Simulation summary

Compound  Symmetry  experiment  Method  Remark  Result
Sr3Fe2O5  Cmmm  Sr3Fe2O5 (Immm): ordered moment = 2.76 μB (for Fe, at 1.4 K, by neutron diffraction, on a powder)  r2SCAN+U  -  maximum on-site magnetic moment 3.37 μB; saturation magnetization 0.00 T; energy gain of the FM state over the most stable alternative spin configuration -102 meV per magnetic atom
FeCoCa₂O₆  P2₁/c, No. 14  -  r2SCAN+U  -  maximum on-site magnetic moment 3.10 μB; saturation magnetization 0.77 T; magnitude of the spin polarization at the Fermi level 100 %; energy gain of the FM state over the most stable alternative spin configuration 17 meV per magnetic atom
LaCrTeO6  P-31c  -  r2SCAN+U  -  maximum on-site magnetic moment 2.43 μB; saturation magnetization 0.00 T; energy gain of the FM state over the most stable alternative spin configuration -5 meV per magnetic atom
WRuKO₆  Pmmm, No. 47  -  r2SCAN  -  maximum on-site magnetic moment 1.12 μB; saturation magnetization 0.00 T; energy gain of the FM state over the most stable alternative spin configuration -253.6 meV per magnetic atom
MnNaSi₂O₆  C2/c, No. 15  -  PBE  -  maximum on-site magnetic moment 3.16 μB; saturation magnetization 0.00 T; energy gain of the FM state over the most stable alternative spin configuration -6 meV per magnetic atom
UCsOCl₄  P4/m, No. 83  -  r2SCAN  -  maximum on-site magnetic moment 0.92 μB; saturation magnetization 0.00 T; energy gain of the FM state over the most stable alternative spin configuration -8 meV per magnetic atom
CrFeCs₂F₈  P6̄2m, No. 189  -  r2SCAN+rVV10  the magnetic order is undecided  maximum on-site magnetic moment 3.93 μB; saturation magnetization 0.04 T; energy gain of the FM state over the most stable alternative spin configuration -20 meV per magnetic atom
CoW  P4/mmm, No. 123  -  r2SCAN  -  maximum on-site magnetic moment 1.42 μB; saturation magnetization 0.00 T; magnitude of the spin polarization at the Fermi level 0.0 %; energy gain of the FM state over the most stable alternative spin configuration -141 meV per magnetic atom
CrFeO₃  Pnma, No. 62  -  r2SCAN+rVV10  -  maximum on-site magnetic moment 3.52 μB; saturation magnetization 0.00 T; energy gain of the FM state over the most stable alternative spin configuration -235 meV per magnetic atom
NiCO₃ (nickel(II) carbonate)  R3̄c, No. 167  ordered moment = 1.9 μB (for Ni, at 4.5 K, by neutron diffraction, on a powder)  r2SCAN+U  -  maximum on-site magnetic moment 1.72 μB; saturation magnetization 0.00 T; energy gain of the FM state over the most stable alternative spin configuration -4 meV per magnetic atom
Fe₂CuNa₂O₆  C2, No. 5  -  r2SCAN  -  maximum on-site magnetic moment 3.77 μB; saturation magnetization 0.00 T; energy gain of the FM state over the most stable alternative spin configuration -42 meV per magnetic atom
Os₂Np  Fd3̄m, No. 227  ordered moment = 0.4 μB (polycrystal, for Np, Mössbauer hyperfine field), saturation moment per atom = 0.13 μB (0 K)  r2SCAN  -  maximum on-site magnetic moment 3.43 μB; saturation magnetization 0.67 T; magnitude of the spin polarization at the Fermi level 41 %; energy gain of the FM state over the most stable alternative spin configuration 85 meV per magnetic atom